Calculations on Cs8LaIr7O24 (R-3m) with r²SCAN yield a largest local moment of 0.92 Bohr magnetons and a μ_0M_s of 0.00 T.
Calculations on the (0001) surface of Pt2In3 (P-3m1) with r²SCAN yield a surface energy σ of 0.92 J/m².
Calculations on the (010) surface of Cu6PdO8 (Immm) with r²SCAN yield a vacuum work function of 5.68 eV.
When Na2AgAs (C2221) is measured, the volume is 22.60 Å³/atom (diffraction). Calculations on Na$_2$AgAs (#63) with r2SCAN+rVV10 yield a cell volume per atom of 22.2 Å³/atom.
With r²SCAN, we obtain for Bi$_3$O$_4$Cl (#197) a modulus of elasticity in shear of 22 GPa and a Young's modulus of elasticity of 56 GPa.
Calculations on MoAs$_2$Te$_2$ (#143) with optB86b-vdW yield a ρ of 6.17 g/cm³ and an energy relative to the most stable decomposition products of 42 meV/atom.
With r²SCAN, we obtain for Ti5Al3Bi (I4/mmm) a net magnetization of 0.00 Bohr magnetons per atom.
Calculations on AcAsS (#62) with HSE yield a computed smallest direct gap of 1.00 eV and a computed band gap including spin-orbit coupling of 0.96 eV.